With DFT-PBEsol, we obtain for orthorhombic CoNi₂Si₆ (space group Immm) (ε_[100] = -1.5%, uniaxial) a volume of 12.6 Å³ per atom.
Calculations on tetragonal ordered SnSe₀.₅Te₀.₅ (space group P4/mmm) (biaxial ε_∥ = +1.5%, (100) plane) with MACE-MPA-0 (machine-learned potential) yield a volume of 30.8 Å³ per atom.
Calculations on tetragonal ordered Si₀.₅Ge₀.₅ (space group I-4m2) with DFT-PBE yield a volume of 17.4 Å³ per atom.
Calculations on tetragonal ordered Ba₀.₅Sr₀.₅O₂ (space group I422) with DFT-r2SCAN yield a volume of 15.1 Å³ per atom.
With DFT-PBEsol, we obtain for tetragonal Ti₂CN (space group P4/mmm) (ε_[100] = +0.8%, uniaxial) a volume of 9.6 Å³ per atom.
With DFT-PBE, we obtain for Ba3SrBi2 (space group Immm) a volume of 45.1 Å³ per atom.
With DFT-PBEsol, we obtain for monoclinic Co₂PdFe (space group P2₁/m) (biaxial ε_∥ = -2.25%, (001) plane) a volume of 11.7 Å³ per atom.
With DFT-PBEsol, we obtain for orthorhombic VNbO₄ (space group Cmmm) (biaxial ε_∥ = +2%, (010) plane) a volume of 11.1 Å³ per atom.
Experimentally, Li2AgSn (F-43m) has a volume of 17.58 Å³/atom (diffraction). Calculations on cubic Li₂AgSn (space group F-43m) with DFT-PBEsol yield a volume of 17.1 Å³ per atom.
Calculations on rhombohedral PbSnTe₂ (space group R-3m) with DFT-r2SCAN yield a volume of 33.5 Å³ per atom.
Calculations on Li2SbAsO6 (space group R3) with SCAN yield a volume of 10.3 Å³ per atom.
Experimentally, Si3N4 (P63/m) has a volume of 10.40 Å³/atom (295 K, diffraction). With SevenNet-0 (machine-learned potential), we obtain for willemite-II Si₃N₄ a volume of 9.7 Å³ per atom.
With MACE-MPA-0 (machine-learned potential), we obtain for orthorhombic NbMoN₂ (space group Pmm2) a volume of 10.5 Å³ per atom.
With DFT (LDA), we obtain for orthorhombic PdNiSi₂ (space group Pmn2₁) (biaxial ε_∥ = +2%, (010) plane) a volume of 13.3 Å³ per atom.
Experimentally, unstrained Nb3Ge (Pm-3n) has a volume of 17.25 Å³/atom (diffraction). Calculations on A15 Nb3Ge (space group Pm-3n) (+1% biaxial strain in the (110) plane) with DFT-r2SCAN yield a volume of 17.2 Å³ per atom.
With PET-OMat-S (machine-learned potential), we obtain for hexagonal MoSiC₂ (space group P6₃mc) (under an applied pressure of 6 GPa) a volume of 11.3 Å³ per atom.
Experiment gives Al2Cu (I4/mcm) a volume of 14.96 Å³/atom (diffraction). With WC, we obtain for trigonal Al₂Cu (space group P-3m1) a volume of 14.4 Å³ per atom.
Calculations on AuSbSSe (space group Amm2) (at 1 GPa) with DFT-PBE yield a volume of 22.2 Å³ per atom.
Experiment gives unstrained Cs3CoBr5 (I4/mcm) a volume of 37.39 Å³/atom (diffraction). With DFT (LDA), we obtain for tetragonal Cs₃CoBr₅ (space group I4/mcm) (biaxial ε_∥ = -1%, (001) plane) a volume of 34.6 Å³ per atom.
With PBE+D3(BJ), we obtain for orthorhombic AgLiS (space group Cmcm) (biaxial ε_∥ = -2%, (010) plane) a volume of 17.1 Å³ per atom.
Calculations on tetragonal Pb₂HfSnO₆ (space group I4mm) (under an applied pressure of 6 GPa) with DFT (LDA) yield a volume of 13.2 Å³ per atom.
Calculations on tetragonal Cd₂HgSeTe₂ (space group I-4m2) with Stillinger-Weber (force field) yield a volume of 31.7 Å³ per atom.
Experiment gives Ni2CuSn (Fm-3m) at ambient pressure a volume of 13.05 Å³/atom (diffraction). Calculations on cubic Ni₂CuSn (space group F-43m) (under an applied pressure of 3 GPa) with r2SCAN+rVV10 yield a volume of 12.7 Å³ per atom.
With MACE-MPA-0 (machine-learned potential), we obtain for tetragonal AgCuIn (space group I4mm) (ε_[001] = +1%, uniaxial) a volume of 17.4 Å³ per atom.
With PET-MAD-S 1.6 (machine-learned potential), we obtain for trigonal ordered In₀.₅Al₀.₅N (space group P3m1) (under an applied pressure of 5 GPa) a volume of 12.5 Å³ per atom.
With DFT (LDA), we obtain for InGa4P4Sb (space group R3m) (+1% uniaxial strain along [0001]) a volume of 22.6 Å³ per atom.
Calculations on orthorhombic Hf₃NbO₈ (space group Pmm2) (ε_[001] = -2.25%, uniaxial) with PET-OMAD-S (machine-learned potential) yield a volume of 10.5 Å³ per atom.
With DFT-PBEsol, we obtain for trigonal CrHf₄NbN₆ (space group P-3m1) a volume of 10.8 Å³ per atom.
Calculations on SnPbO2 (space group Cmc21) with vdW-DF-C09 yield a volume of 17.5 Å³ per atom.
With PET-MAD-S 1.6 (machine-learned potential), we obtain for tetragonal HfWO₄ (space group P4/mmm) (biaxial ε_∥ = +2%, (110) plane) a volume of 10.6 Å³ per atom.
With DFT-r2SCAN, we obtain for InGa2Al2P5 (space group Cm) a volume of 21.3 Å³ per atom.
With rigid-ion Morse (force field), we obtain for cubic Mg₃MnO₄ (space group Pm-3m) a volume of 9.9 Å³ per atom.